Simulation summary

crystal; space group; system; expt.; method; remark; result
PbCdSeTe; R3m; neutral Pb vacancy, 28-atom cell; -; LDA; -; "calculated largest gap near E_F 0.466 eV; calculated energy of the lowest unoccupied state relative to the highest occupied state 0.000 eV"
rutile SnO2; -; (101) face, film 10.8 angstroms in thickness; -; rigid-ion Morse (force field); -; surface energy γ 2.02 J/m^2
FePdSi4; R-3m, rhombohedral; (11-20) face, film 5.6 angstroms in thickness; -; LDA; -; WF 5.05 eV
Ac3In; P6_3/mmc, hexagonal; -; -; PBEsol; -; mean density of states in a window of roughly ±0.4 eV centred on E_F 1.127 states/eV per atom
Ir4ZnAlB4; C2/m, monoclinic; -; -; PBEsol; -; "mean density of states in a window of roughly ±0.2 eV centred on E_F 0.210 states/eV per atom; polycrystalline shear modulus in the Voigt-Reuss-Hill approximation 119.8 GPa; E_VRH 311.1 GPa"
PbSnSeTe; R3m, rhombohedral; -; -; PBEsol; -; volume per atom 29.5 A^3/atom
CoNiAl2; P4/mmm, tetragonal; (110) face, film 6.1 angstroms in thickness; -; PBE; -; net spin moment 0.05 Bohr magnetons per atom
BaSnF4; P4/nmm, tetragonal; sheet, 2L; -; PBE+D3(BJ); -; "average nearest-neighbor distance 2.347 angstrom; geometric thickness (center to center of the outermost atoms) 19.22 angstrom; average interlayer spacing 10.93 angstrom"
Sr2CaF6; P-3m1, trigonal; neutral H in an interstitial position (H_i), periodic cell with 36 atoms; -; LDA; -; maximum host-atom displacement 0.018 angstrom
ZrSn2PtSe8; P2/m, monoclinic; sheet, layer count 1; -; PBEsol; -; valence band maximum below the vacuum level 5.80 eV
ordered GaSe0.5S0.5; P-6m2, hexagonal; -; -; GLLB-SC; -; "calculated largest gap near E_F 1.907 eV; calculated energy of the lowest unoccupied state relative to the highest occupied state 1.907 eV"
AuInSn; R-3m, rhombohedral; (11-20) face, film 4.7 angstroms in thickness; -; PBEsol; -; "average nearest-neighbor distance 2.803 angstrom; film thickness t from the outermost nuclear positions 2.498 angstrom; separation of the closest pair of atoms 2.793 angstrom"
HfSnS2Se2; Pm, monoclinic; -; -; PET-OMat-S+D3(BJ) (machine-learned potential); -; incompressibility 33 GPa
PtSeTe; P3m1; Br substituting for Se, 1 in 9; -; rVV10; -; mean density of states in a window of roughly ±0.4 eV centred on E_F 0.357 states/eV per atom
ordered HgSe0.4Te0.6; Imm2, orthorhombic; (100) face, film 4.6 angstroms in thickness; -; PBE; -; valence band maximum below the vacuum level 5.21 eV
Ga2Al2Sb3As; Fmm2, orthorhombic; -; -; r2SCAN; doubtful: it includes the strain energy of another functional's geometry; enthalpy of mixing ΔH_mix from the P-4m2 end members GaAlSb2 and GaAlAs2 15.99 meV per atom
2H-ZnSe; -; (10-10) face, film 3.5 angstroms in thickness; bulk ZnSe (wurtzite, P63mc): band gap = 2.83 eV (300 K); PBEsol; -; calculated bandgap 2.21 eV
Pb3SnTe4; P4/mmm, tetragonal; Au-on-Pb substitution (Au_Pb) (site 2 of 2), 1 out of 12; -; PBEsol; -; "a-axis length 4.472 angstrom; c 12.79 angstrom; mean distance between the dopant and its 6 nearest neighbours 3.023 angstrom; change in cell volume per atom -2.108 %"
VOCl; -; sheet; -; LDA; -; "mean density of states in a window of roughly ±0.4 eV centred on E_F 0.775 states/eV per atom; spin polarization P close to the Fermi level 95.12 %; largest atomic spin magnetic moment 1.852 μB"
HfZr3CN3; R3m; -; -; PBE; -; "a-axis length 3.261 angstrom; c 31.98 angstrom"
In3GaAs3P; Amm2; -; -; PBEsol; -; volume per atom 26.1 A^3/atom
InAlO3; C2/m, monoclinic; -; -; PBEsol; -; ΔH_f -2.36 eV atom⁻¹
KF; Fm-3m; (001) surface, 10.8 Å film; -; PBE; -; surface energy γ 0.18 J/m^2
ordered Hf0.6Zr0.4S2; C2/m, monoclinic; -; -; PBE+D3(BJ); -; "a-axis length 31.31 angstrom; cell length b 3.618 angstrom; c 5.737 angstrom; mass per unit volume 5.308 g/cm^3; average nearest-neighbor distance 2.544 angstrom; conventional unit-cell parameter β 90.02 degrees"
MnCoSi; Pnma; -; ordered moment = 2.2 μB (powder, for Mn, neutron diffraction); PBE; -; "mean density of states in a window of roughly ±0.4 eV centred on E_F 0.647 states/eV per atom; spin polarization P close to the Fermi level -23.98 %; largest atomic spin magnetic moment 2.903 μB"
K2Be2AsP; P-6m2; (11-20) surface, 3.8 Å film; -; HSE06@PBE; -; electron affinity χ 1.65 eV
PdNiGe2; Pmn21; (100) surface, 3.5 Å film; -; PBE; -; WF 4.81 eV
Heusler Co2NiGe; Fm-3m, cubic; (110) face, film 7.9 angstroms in thickness; -; PBEsol; -; "average nearest-neighbor distance 2.399 angstrom; film thickness t from the outermost nuclear positions 6.237 angstrom; separation of the closest pair of atoms 2.370 angstrom"
Ga3AlPAs3; R3m, rhombohedral; (11-20) face, film 9.9 angstroms in thickness; -; PBEsol; -; surface energy γ 0.75 J/m^2
zinc-blende CdTe; F-43m; -; electron mass = 0.096 m_e; PBE; -; electron effective mass m* 0.05 m₀
ordered Ge0.375Si0.625; Pm, monoclinic; -; -; PBE; -; calculated bandgap 0.57 eV
Li2TaNbO6; R3; neutral Ta vacancy, 40-atom cell, from the pure elements; -; MACE-MPA-0 (machine-learned potential); -; energy of formation 14.60 eV